Computed values

Formula, Symmetry, Case, Method, Cell volume per atom [A^3/atom], experiment
IrIn2, "Fddd, orthorhombic", (001) in-plane biaxial strain of +3%, PET-MAD-S 1.6 (machine-learned potential), 20.9, -
MnFe6Ge6, "P6/mmm, hexagonal", +1% axial strain in the [11-20] direction, SevenNet-l3i5 (machine-learned potential), 13.6, -
C8H28F6N2O4V2, "P-1, triclinic", pressurized to 1 GPa, r²SCAN+D3(BJ), 8.1, -
CaGe2P2, "R-3m, rhombohedral", (0001) in-plane biaxial strain of +1.6%, DFT (r2SCAN), 21.1, -
InGa6N4As3, "R3m, rhombohedral", -, DFT-PBEsol, 16.4, -
Ge7Si, "P-4m2, tetragonal", -, MACE-MPA-0 (machine-learned potential), 22.9, -
Fe2Co7Ni3, "Cm, monoclinic", -, EAM (force field), 11.1, -
CuSn2O3, "P4mm, tetragonal", +1.5% axial strain in the [110] direction, rev-vdW-DF2, 16.3, -
Sn2GeTeSe3, "P1, triclinic", -, DFT-PBEsol, 26.2, -
Fe3CoPd2Ni6, "P4mm, tetragonal", (110) in-plane biaxial strain of +0.5%, EAM (force field), 11.9, -
anti-CdI2-type CTa2, -, -, DFT (r2SCAN), 13.8, "volume 13.77 Å³/atom (293 K, diffraction)"
ZrTiPt2Si2, "P-4m2, tetragonal", -, SevenNet-l3i5 (machine-learned potential), 18.3, -